As6Ru7Zr4 in Im-3m
functional: DFT (PBE)
atomic volume: 16.1 A^3/atom

aluminum orthophosphate-34 in R-3
functional: r2SCAN+rVV10
atomic volume: 22.8 A^3/atom
experiment: AlPO4 (P3121): volume = 12.89 Å³/atom (diffraction)

Ca2OSb2Yb2 in I4/mmm
functional: r2SCAN+rVV10
atomic volume: 24.9 A^3/atom

O4PdRh in Pmmm
functional: DFT (PBEsol)
atomic volume: 10.4 A^3/atom

RbLi2ScSb2 in P-3m1
functional: DFT (r2SCAN)
atomic volume: 27.1 A^3/atom

BaZn4 in I4/mmm
functional: DFT (r2SCAN)
atomic volume: 21.8 A^3/atom

As2CdInK in I-4m2
functional: HSEsol
atomic volume: 27.2 A^3/atom

Cl5Pb2Rb in I4/mcm
functional: r2SCAN+rVV10
atomic volume: 27.8 A^3/atom

Cu2SiTe3 in C2221
functional: DFT (r2SCAN)
atomic volume: 26.0 A^3/atom

BaPb3Pt5 in Cmcm
functional: DFT (r2SCAN)
atomic volume: 23.3 A^3/atom

NaO8VW2 in P2/c
functional: r2SCAN+U
atomic volume: 11.7 A^3/atom

L-SbOF in Pnma
functional: r2SCAN+rVV10
atomic volume: 16.1 A^3/atom
experiment: volume = 16.62 Å³/atom (diffraction)

calcite-type zinc(II) carbonate
functional: r2SCAN+U
atomic volume: 9.3 A^3/atom
experiment: volume = 9.39 Å³/atom (diffraction)

BaU2O7 in I4/mmm
functional: DFT (r2SCAN)
atomic volume: 14.8 A^3/atom

Be2MoO8W in P3_221
functional: r2SCAN+U
atomic volume: 14.3 A^3/atom

LiBF4 (lithium fluoroborate) in P3_121
functional: DFT (r2SCAN)
atomic volume: 12.2 A^3/atom
experiment: volume = 12.67 Å³/atom (200 K, diffraction)

F12Pd4Rb3 in P4/mmm
functional: DFT (r2SCAN)
atomic volume: 15.9 A^3/atom

As2AuNa5 in R-3m
functional: DFT (r2SCAN)
atomic volume: 23.2 A^3/atom

PbFe2O4 in Ama2
functional: r2SCAN+U
atomic volume: 15.6 A^3/atom

Be2Se3Zn in Cmc2_1
functional: DFT (r2SCAN)
atomic volume: 18.9 A^3/atom

RhO(OH) (rhodium(III) oxide hydroxide) in P2_1/m
functional: DFT (r2SCAN)
atomic volume: 9.4 A^3/atom

Cs2Te (caesium telluride) in Cmcm
functional: DFT (r2SCAN)
atomic volume: 60.7 A^3/atom

P5TaV4 in P-6m2
functional: DFT (r2SCAN)
atomic volume: 13.8 A^3/atom

CoFe6Ga in P4/mmm
functional: DFT (r2SCAN)
atomic volume: 11.9 A^3/atom

Ga2H7Na in C2
functional: DFT (r2SCAN)
atomic volume: 17.1 A^3/atom

F6NiTl in P-1
functional: PBE+U
atomic volume: 14.2 A^3/atom

K3(H2SO4)(HSO4)3 in P1
functional: DFT (r2SCAN)
atomic volume: 13.5 A^3/atom

Li8O10Sb2 in P-1
functional: DFT (r2SCAN)
atomic volume: 9.5 A^3/atom

CrSbSe3 (chromium antimony triselenide) in Pnma
functional: DFT (r2SCAN)
atomic volume: 24.3 A^3/atom

F2O7V8 in R-3m
functional: r2SCAN+rVV10
atomic volume: 10.1 A^3/atom

TiP (titanium monophosphide) in P6_3/mmc
functional: DFT (r2SCAN)
atomic volume: 15.5 A^3/atom

CrH8Th in Amm2
functional: DFT (r2SCAN)
atomic volume: 7.5 A^3/atom